Computed values

MnPd [P4/mmm], at 6 gigapascals
functional: WC
remark: not the ground state
calculated band gap E$_g$: 0.00 eV

ZrVCu2Ga4 [P4mm]
functional: HSE06
calculated band gap E$_g$: 0.00 eV

Sc4Ru3Pd [I4/mmm]
functional: PBEsol
calculated band gap E$_g$: 0.00 eV

YNi$_2$Ge [P6$_3$/mmc]
functional: PBEsol
calculated band gap E$_g$: 0.00 eV

HfTiNi2Si2 [Amm2]
functional: SCAN
calculated band gap E$_g$: 0.00 eV

Nb$_2$CoAl$_4$ [Cm], AFM, alternating (110) planes
functional: r2SCAN
calculated band gap E$_g$: 0.00 eV

Ta$_2$V$_2$CrRh [Pm]
functional: HSE06
calculated band gap E$_g$: 0.00 eV

Ba2Mg6In [P-3m1]
functional: r²SCAN+D4+SOC
calculated band gap E$_g$: 0.00 eV

Zr$_4$SnC$_2$Se [P-6m2], biaxial ε$_∥$ = -1.5%, (0001) plane
functional: HSE06
calculated band gap E$_g$: 0.00 eV

Sc$_3$UCo$_6$Ge$_2$ [P3m1], biaxial ε$_∥$ = +3%, (0001) plane
functional: HISS
calculated band gap E$_g$: 0.00 eV

Pd6AlBi [Amm2]
functional: PBEsol
calculated band gap E$_g$: 0.00 eV

V$_4$S$_2$Te$_3$Se$_3$ [Pm]
functional: HSE06
calculated band gap E$_g$: 0.00 eV

C10H8 [P21/c]
functional: SOGGA
calculated band gap E$_g$: 2.99 eV
experiment: optical gap = 3.9 eV (lowest singlet exciton)

C$_8$H$_9$NOS [P-1], at 1.5 gigapascals
functional: GW (G0W0 from r²SCAN)
calculated band gap E$_g$: 5.71 eV

FeCo4Ni8 [C2/m], at 8 GPa
functional: HSE06
calculated band gap E$_g$: 0.00 eV

MnFe$_3$PtNi [Pmm2], at 5 gigapascals
functional: r2SCAN
calculated band gap E$_g$: 0.00 eV

TiMoReSe$_6$ [Cm], biaxial ε$_∥$ = -2.4%, (010) plane
functional: SCAN
calculated band gap E$_g$: 0.00 eV

ZnCd$_2$HgS$_4$ [I-42m]
functional: MN15
calculated band gap E$_g$: 3.10 eV

ordered GeSe$_{0.5}$Te$_{0.5}$ [P2$_1$/m], shear strain of +3.38% between the [100] and [010] directions
functional: GW (G0W0 from PBE)
remark: doubtful: the step to a band edge, which was taken from another method's bands, may not hold here
calculated band gap E$_g$: 0.36 eV

ordered Hf$_{0.5}$Ti$_{0.5}$Se$_2$ [C2/m]
functional: HSE06+D3(BJ)
calculated band gap E$_g$: 0.47 eV

Sc$_9$Al$_3$O$_2$ [P-3m1], -1.2% strain applied along the [11-20] axis
functional: r2SCAN
calculated band gap E$_g$: 0.00 eV

LiTiRhPb [F-43m]
functional: TASK
calculated band gap E$_g$: 1.28 eV

TiSe$_2$ [P6$_3$mc], (0001) in-plane biaxial strain of -3%, no out-of-plane cell relaxation
functional: PBEsol+DMFT
calculated band gap E$_g$: 0.00 eV
experiment: unstrained TiSe2 (1T, normal (undistorted) phase, P-3m1): band gap = 0.08 eV (single crystal, ARPES)

Cu$_2$MnSiS$_3$Se [Cm], at 2.5 gigapascals
functional: optPBE-vdW
calculated band gap E$_g$: 0.41 eV